{"compound": "orthorhombic C2RhY", "space_group": "No. 38", "system": "+2% axial strain along [010] at fixed cross-section", "method": "OFR2", "remark": "doubtful", "average band velocity magnitude at EF [10⁵ m/s]": 3.476}
{"compound": "orthorhombic Al6CuNi5", "space_group": "No. 71", "method": "EAM (force field)", "frequency of the highest optical mode at Γ in the computed cell [1/cm]": 316.1, "excess enthalpy over a mechanical mixture of P6/mmm AlCu and P6/mmm AlNi [meV/atom]": 1.050}
{"compound": "hexagonal Cd5Sr", "space_group": "No. 191", "method": "SOGGA11", "remark": "doubtful: it relaxed to a cell whose proportions differ from the given one's by over 8%; without LO-TO splitting", "highest phonon wavenumber at q = 0 (without LO–TO splitting) [1/cm]": 122}
{"compound": "hexagonal Al3In2NiY3", "space_group": "No. 189", "method": "DFT-r2SCAN", "density [g/cm^3]": 5.489, "average nearest-neighbor distance [Å]": 2.765, "a [Å]": 7.149, "lattice parameter c [Å]": 4.347, "average of the 9 shortest interatomic distances from the In site [Å]": 3.020}
{"compound": "RbCu3TeSe", "space_group": "P3m1", "method": "DFT-HSE06", "calculated minimum direct band gap [eV]": 2.607}
{"compound": "rhombohedral Al2Ca3Te6", "space_group": "No. 146", "method": "DD-RSH-CAM", "calculated bandgap [eV]": 1.73}
{"compound": "Ruddlesden-Popper O4Sr2Ti", "space_group": "No. 139", "method": "DFT-PBEsol", "V/N [Å^3/atom]": 13.4, "observed": "volume = 13.58 Å³/atom (diffraction)"}
{"compound": "orthorhombic Ir3Ru", "space_group": "No. 47", "method": "DFT-r2SCAN", "V/N [Å^3/atom]": 14.1}
{"compound": "tetragonal AsLaPt", "space_group": "No. 109", "method": "HSE03", "V/N [Å^3/atom]": 22.6}
{"compound": "CoAlSi", "space_group": "F-43m", "method": "r²SCAN+rVV10", "V/N [Å^3/atom]": 13.5}
{"compound": "orthorhombic Al5W3", "space_group": "No. 47", "system": "keeping the Nb3Al5 lattice", "method": "DFT-r2SCAN", "average nearest-neighbor distance [Å]": 2.791, "average of the 12 shortest interatomic distances from the W site [Å]": 2.843}
{"compound": "monoclinic BaSr4Te5", "space_group": "No. 12", "method": "DFT-PBEsol", "formation energy from the elements [eV/atom]": -1.75}
{"compound": "orthorhombic HfO2Ti3Zr2", "space_group": "No. 44", "method": "MACE-MPA-0 (machine-learned potential)", "B0 [GPa]": 139}
{"compound": "orthorhombic AlCa2NO2", "space_group": "No. 36", "method": "SevenNet-l3i5 (machine-learned potential)", "modulus of rigidity (Hill average) [GPa]": 33.03, "Young's modulus (Voigt–Reuss–Hill average) [GPa]": 89.02, "polycrystalline Poisson's ratio ν (Hill average)": 0.348, "vL (polycrystal) [km s⁻¹]": 7.053, "isotropic aggregate VS [km s⁻¹]": 3.408, "Debye temperature from elastic constants [K]": 463.4}
{"compound": "tetragonal BeSe5Zn4", "space_group": "No. 119", "method": "DFT-PBEsol", "remark": "without LO-TO splitting", "highest phonon wavenumber at q = 0 (without LO–TO splitting) [1/cm]": 504}
{"compound": "rhombohedral Ge2SSe3Sn2", "space_group": "No. 160", "system": "uniaxial [11-20] strain of -1.5%", "method": "DFT-r2SCAN", "remark": "doubtful: the gap is so narrow that the bands may be crossed or inverted", "calculated minimum direct band gap [eV]": 0.369}
{"compound": "tetragonal AuGaZr2", "space_group": "No. 123", "method": "DFT-PBEsol", "single-crystal elastic constant C13 [GPa]": 112.2, "single-crystal elastic constant C33 [GPa]": 201.8, "single-crystal elastic constant C44 [GPa]": 88.71, "direction-averaged ωp [eV]": 5.057, "ωp (basal plane) [eV]": 5.644, "Drude plasma energy ħω_p along the c axis [eV]": 3.606}
{"compound": "CaAg2In", "space_group": "Fm-3m", "system": "at 6 GPa", "method": "N12-SX", "calculated bandgap [eV]": 0.00}
{"compound": "hexagonal PbTe", "space_group": "No. 194", "method": "DFT-HSE06", "remark": "without LO-TO splitting", "highest phonon wavenumber at q = 0 (without LO–TO splitting) [1/cm]": 101, "observed": "PbTe (rocksalt, Fm-3m): highest zone-centre phonon = 25.81 cm⁻¹ (single crystal, 100 K, inelastic neutron scattering)"}
{"compound": "Hf5TiS6", "space_group": "P-62m", "system": "-1% biaxial strain in the (0001) plane", "method": "DFT-HSE06", "lowest zone-centre optic mode frequency (negative when imaginary) [1/cm]": 136.3}
{"compound": "rhombohedral Al4AsInSb4", "space_group": "No. 160", "system": "keeping the InGa4AsSb4 lattice", "method": "DFT-HSE06", "calculated minimum direct band gap [eV]": 0.569}
{"compound": "tetragonal BaGaSr2", "space_group": "No. 99", "method": "PET-OMAD-S (machine-learned potential)", "B0 [GPa]": 16}
{"compound": "rhombohedral ClHSZr", "space_group": "No. 160", "system": "uniaxial [1-100] strain of -2.4%", "method": "rVV10", "lowest zone-centre optic mode frequency (negative when imaginary) [1/cm]": 174.0}
{"compound": "orthorhombic Cr2Ir3Ru3", "space_group": "No. 69", "method": "DFT-PBEsol", "remark": "doubtful: the cell and its end members may not have kept one structure", "excess enthalpy over a mechanical mixture of Pm-3m CrIr3 and Pm-3m CrRu3 [meV/atom]": -32.26}